Computed values

G0W0+BSE predicts that SrCaZrPbO6 (space group R3) (-1.6% uniaxial strain along [1-100]) has an E_b^exc of the direct-exciton ground state of 0.505 eV and a 589 nm refractive index with excitonic contributions included of 2.294.
HSE06+BSE gives BaFBr (space group P-6m2) an E_b^exc of the direct-exciton ground state of 0.625 eV, a lowest bright exciton energy of 4.958 eV and a 589 nm refractive index with excitonic contributions included of 1.929. Measurements on BaFBr (P4/nmm) find a refractive index of 1.724 (powder, at 589 nm, along c, grain immersion in white light).
HSE06+BSE predicts that MgCN2 (space group P63/mmc) has an E_b^exc of the direct-exciton ground state of 1.196 eV and a 589 nm refractive index with excitonic contributions included of 1.893.
G0W0+BSE predicts that MgSiO3 (space group P2_1/m) has an E_b^exc of the direct-exciton ground state of 0.985 eV, a lowest bright exciton energy of 7.325 eV and a 589 nm refractive index with excitonic contributions included of 1.572. In experiments on MgSiO3 (clinoenstatite), the refractive index is 1.654 (at 589 nm, single value for biaxial crystal).
G0W0+BSE gives CdB2TiO6 (space group R-3) an E_b^exc of the direct-exciton ground state of 0.916 eV, a lowest bright exciton energy of 4.083 eV and a 589 nm refractive index with excitonic contributions included of 2.086.
HSE06+BSE gives monoclinic fergusonite LuNbO4 (remark: doubtful) an E_b^exc of the direct-exciton ground state of 0.833 eV, a lowest bright exciton energy of 4.979 eV and a 589 nm refractive index with excitonic contributions included of 2.240.
HSE06+BSE predicts that CsInI2 (space group C2/c) has an E_b^exc of the direct-exciton ground state of 0.637 eV.
HSE06+BSE gives rutile-type ZrO2 (space group P42/mnm) (at 2 GPa) an E_b^exc of the direct-exciton ground state of 0.394 eV and a 589 nm refractive index with excitonic contributions included of 2.270. As measured, ZrO2 (phase not stated) at ambient pressure has a refractive index of 2.2 (mean index).
HSE06+BSE predicts that Ba2AlNbO6 (space group Fm-3m) (at 3 GPa) has an E_b^exc of the direct-exciton ground state of 0.775 eV and a 589 nm refractive index with excitonic contributions included of 2.263.
HSE06+BSE gives RbSr2O6I (space group R-3) an E_b^exc of the direct-exciton ground state of 1.762 eV and a 589 nm refractive index with excitonic contributions included of 1.869.
G0W0+BSE predicts that ZnSiO3 (space group Ibam) has an E_b^exc of the direct-exciton ground state of 0.936 eV and a 589 nm refractive index with excitonic contributions included of 1.573. In the lab, ZnSiO3 (amorphous) shows a refractive index of 1.65 (at 589 nm).
HSE06+BSE predicts that Hf2TiGeO8 (space group Cmm2) has an E_b^exc of the direct-exciton ground state of 0.645 eV and a 589 nm refractive index with excitonic contributions included of 2.204.